Simulation summary

## half-Heusler LiZnAs (space group F$\bar{4}$3m, #216), at 6 GPa
B1WC results
calculated band-gap energy: 1.64 eV
measured: LiZnAs (F-43m) at ambient pressure: band gap 1.51 eV

## monoclinic CaMg$_{2}$Ga$_{2}$N$_{4}$ (space group Cm, #8), on the lattice of CaMg2Al2N4
evGW0@r2SCAN results
calculated band-gap energy: 3.27 eV

## tetragonal Sr$_{2}$CdO$_{3}$ (space group I4/mmm, #139), at 4 GPa
hybrid DFT (HSE06) results
calculated band-gap energy: 3.01 eV

## BaGd2O3 (space group P-3m1)
r2SCAN-L results
remark: not the ground state
calculated band-gap energy: 0.00 eV

## orthorhombic CaPb$_{2}$Te$_{3}$ (space group Immm, #71)
hybrid DFT (HSE06) results
calculated band-gap energy: 1.62 eV

## cubic IrGe$_{2}$ (space group Fm$\bar{3}$m, #225), on the lattice of IrSn2
HISS+SOC results
calculated band-gap energy: 0.00 eV

## orthorhombic CuZnSb (space group Cmcm, #63)
hybrid DFT (HSE06) results
calculated band-gap energy: 0.00 eV

## tetragonal TaAu$_{3}$ (space group P4/mmm, #123)
HISS results
calculated band-gap energy: 0.00 eV

## hexagonal TiAg$_{3}$ (space group P6$_{3}$/mmc, #194), +2% biaxial strain in the (0001) plane, other dimensions held
DFT (r2SCAN) results
calculated band-gap energy: 0.00 eV

## HfTiZn (space group P4/nmm)
vdW-DF3-opt2 results
calculated band-gap energy: 0.00 eV

## orthorhombic Ni$_{2}$PdS$_{4}$ (space group Cmmm, #65), at 12 GPa
optB88-vdW results
calculated band-gap energy: 0.00 eV

## cubic TaCu$_{2}$In (space group Fm$\bar{3}$m, #225), +1% biaxial strain in the (110) plane
DFT (LDA) results
calculated band-gap energy: 0.00 eV

## tetragonal SrHfO$_{3}$ (space group I4/mcm, #140), +4.5% biaxial strain in the (100) plane, other dimensions held
DFT (r2SCAN) results
calculated band-gap energy: 4.24 eV
measured: unstrained SrHfO3 (cubic perovskite, Pm-3m): band gap 6.1 eV

## trigonal MgScTi (space group P3m1, #156), on the lattice of MgScZr
hybrid DFT (HSE06) results
calculated band-gap energy: 0.00 eV

## hexagonal CsRbY$_{2}$O$_{4}$ (space group P$\bar{6}$m2, #187), on the lattice of CsRbLa2O4
hybrid DFT (HSE06) results
calculated band-gap energy: 4.33 eV

## tetragonal SrTa$_{2}$Si$_{2}$C (space group P4/mmm, #123)
SOGGA11 results
calculated band-gap energy: 0.00 eV

## orthorhombic InAl$_{3}$N$_{4}$ (space group Pmm2, #25)
HISS results
calculated band-gap energy: 4.01 eV

## trigonal PdAu$_{2}$AgIn (space group P3m1, #156), on the lattice of CoAu2AgIn
DFT-PBEsol results
calculated band-gap energy: 0.00 eV

## rhombohedral RbRhTe$_{2}$ (space group R$\bar{3}$m, #166)
GW (G0W0@HSE06) results
calculated band-gap energy: 1.69 eV

## delafossite AgAlO2 (space group R-3m), +1.5% shear strain between [0001] and [11-20]
r2SCANh results
calculated band-gap energy: 2.63 eV
measured: unstrained AgAlO2 (R-3m): optical gap 3.6 eV (powder, diffuse reflectance)

## triclinic Na$_{2}$LiInBr$_{2}$Cl$_{4}$ (space group P1, #1)
r2SCAN0 results
calculated band-gap energy: 5.72 eV

## In3GaP4 (space group Pm)
hybrid DFT (HSE06) results
calculated band-gap energy: 1.43 eV
measured: In0.75Ga0.25P (P63mc): band gap 1.6 eV (nanostructure, 10 K, photoluminescence assigned to band-to-band emission)

## tetragonal LaY$_{2}$InN (space group P4/mmm, #123)
DFT (LDA) results
calculated band-gap energy: 0.00 eV

## YAl2 (space group P63/mmc)
hybrid DFT (HSE06) results
calculated band-gap energy: 0.00 eV
measured: YAl2 (Fd-3m): band gap 0 eV (a metal, no gap)